Computed values

compound; symmetry; case; theory; remark; result; experiment
ScAu2Al; Fm-3m; (110) surface, 9.2 Å film; HSE; -; calculated band gap 0.00 eV; bulk ScAu2Al (Fm-3m): band gap = 0 eV (a metal, no gap)
Rb2Mn3Se4 (rubidium manganese selenide); Ibam, #72; -; TM; not the ground state; "calculated widest gap near the Fermi level 0.665 eV; calculated gap between filled and empty levels 0.665 eV"; -
barium disilicide (BaSi2); P6/mmm, #191; (10-11) surface, 11.6 Å film; r²SCAN; -; calculated band gap 0.00 eV; bulk BaSi2 (orthorhombic BaSi2 type, Pnma): band gap = 1.3 eV (300 K, indirect)
HfSnPtS6 (hafnium tin platinum sulfide); -; Sb_{Pt} defect in a sheet, 1 in 4; HSE12; doubtful; net spin moment of the cell 1 μB; -
intermetallic TiTaW2 (010) surface; Imm2, #44; 4.5 Å film; vdW-DF2; -; work function 4.72 eV; -
CaScCuS3 (calcium scandium copper sulfide); Cmcm, #63; P_{S} defect (5-fold site), 1 in 18; r²SCAN; -; "calculated widest gap near the Fermi level 1.054 eV; calculated gap between filled and empty levels 0.000 eV"; -
AuAgSb (gold silver antimonide); F-43m, #216; (110) surface, 18.2 Å film; r2SCAN+SOC; -; work function 4.80 eV; -
intermetallic Co2FeAl; Fm-3m, #225; Sn_{Fe} defect, 1 in 8; PBEsol+DMFT; -; "largest lasting moment of a d shell in the paramagnet 2.583 μB; largest instantaneous moment of a d shell 2.791 μB"; -
PtAg3; Pm-3m; -; r2SCAN+D3(BJ)-ATM+SOC; doubtful: it includes the strain energy of another functional's geometry; formation energy 0.00 eV/atom; -
FeCuBi2O6; R3; neutral Cu vacancy, 40-atom cell; r²SCAN; "not the ground state; doubtful"; "net spin moment of the cell 11 μB; largest spin moment on one atom 3.655 μB"; -
intermetallic Hf4RuRh3 (100) surface; I4/mmm, #139; 11.3 Å film; r²SCAN; -; calculated band gap 0.00 eV; -
Pt5S4Se6; P-3m1, #164; V_{Pt}× defect (site 3 of 3), 60-atom cell; r2SCAN+D3(BJ); -; "mean outward shift of the defect site's first shell of neighbours 0.144 Å; largest shift of a host atom 0.448 Å"; -
Co2FeNi; Pmm2; -; r²SCAN; doubtful: this method may have relaxed the cell to another structure than the given one; "density of states within about 0.4 eV of the Fermi level 0.811 states/eV per atom; spin polarisation near the Fermi level -67.91 %; largest spin moment on one atom 2.996 μB"; -
V4SiSb2; C2/c, #15; -; vdW-DF2; -; density of states within about 0.4 eV of the Fermi level 0.859 states/eV per atom; -
intermetallic V2Ni13; P-1, #2; Vac_{V}× defect, 30-atom cell; DFT-LDA; -; "density of states within about 0.4 eV of the Fermi level 1.534 states/eV per atom; spin polarisation near the Fermi level -11.03 %; net spin moment of the cell 3.044 μB; largest spin moment on one atom 0.294 μB"; -
V5Al4; I4/mmm; (110) surface, 6.1 Å film; r²SCAN; -; density of states within about 0.2 eV of the Fermi level 0.679 states/eV per atom; -
SrCa3Pt2Cu2Al8; Cm, #8; -; BEEF-vdW; doubtful: it includes the strain energy of another functional's geometry; formation energy -0.53 eV/atom; -
Hf6PtSe2 (hafnium platinum selenide); P31m, #157; I_{Se} defect, 1 in 12; SevenNet-l3i5 (machine-learned potential); -; substitution energy 2.18 eV; -
Yb2Co3NiSi4; C222; -; GGA-PBEsol; -; volume 14.1 Å³/atom; -
CaMgO2; -; (010) film, about 9 Å thick, with Cu for the outermost Mg; r²SCAN; -; net magnetic moment 0.12 μB/atom; -
TlHfSe2Cl; P21/m, #11; -; HSE; -; calculated band gap 1.78 eV; -
SrNiS3 (strontium nickel sulfide); P63/mmc, #194; -; r²SCAN; -; volume 20.3 Å³/atom; -
WMoS2Se2; C2/m; sheet, 3 layers; vdW-DF3-opt2; doubtful; electron affinity 3.90 eV; -
In7GaSe5S3; Pm, #6; ultrathin sheet, 1 layer; HISS; doubtful; ionization energy 6.81 eV; -
PdNiGe; P4/nmm; Fe substituting for Ni, 12.5% Fe; r²SCAN; -; "lattice constant a 3.606 Å; lattice constant c 6.231 Å; mean distance from the doped site to its 12 nearest neighbours 2.601 Å; change in volume per atom 0.086 %"; -
Sc2AgGa2; P4/mbm; neutral H interstitial, 30-atom cell; rev-vdW-DF2; -; density of states within about 0.4 eV of the Fermi level 0.601 states/eV per atom; -
intermetallic MnPdGa2 (110) surface; P4/mmm, #123; 7.9 Å film; GGA-PBEsol; -; net magnetic moment 0.69 μB/atom; -
ScZnVO4; Imma; -; AM05; -; "density of states within about 0.4 eV of the Fermi level 0.359 states/eV per atom; spin polarisation near the Fermi level 95.04 %; largest spin moment on one atom 1.726 μB"; -
NaCu4S4; P-3m1; I substituting for S (next to 4 Cu), 25% I; rev-vdW-DF2; -; density of states within about 0.4 eV of the Fermi level 0.358 states/eV per atom; -
BeCd4Te5 (beryllium cadmium telluride); Cm, #8; S_{Te} defect (next to 1 Be), 1 in 15; DD-r2SCANH+SOC; -; "calculated widest gap near the Fermi level 1.808 eV; calculated gap between filled and empty levels 1.808 eV"; -
intermetallic Ba2MgZn3Al4; P-4m2, #115; V_{Ba}× defect, 30-atom cell; HISS; -; density of states within about 0.4 eV of the Fermi level 0.436 states/eV per atom; -
mercury(II) oxide (HgO); P3221, #154; Se_{Hg} defect, 1 in 12; DFT-LDA; -; "calculated widest gap near the Fermi level 0.669 eV; calculated gap between filled and empty levels 0.257 eV"; undoped HgO (Pnma): band gap = 2.15 eV (300 K)